Crystal & Symmetry & Case & measured & Functional & Average volume per atom [Å^3/atom] \\
\hline
SrZrSe$_3$ (strontium zirconium selenide) & P6$_3$/mmc, hexagonal & at 1.5 GPa & - & r²SCAN & 27 \\
MgGeO3 & R32 & -0.8% biaxial strain in the (11-20) plane & unstrained MgGeO3 (C2/c): volume = 10.88 Å³/atom (293 K, diffraction) & PBE & 10 \\
thiospinel CoNi$_2$S$_4$ & - & - & - & LDA & 14 \\
ZrGe$_2$ (zirconium digermanide) & Cmcm, orthorhombic & +3.6% uniaxial strain along [100] & unstrained ZrGe2 (Cmcm): volume = 17.78 Å³/atom (diffraction) & MACE-MPA-0 (machine-learned potential) & 19 \\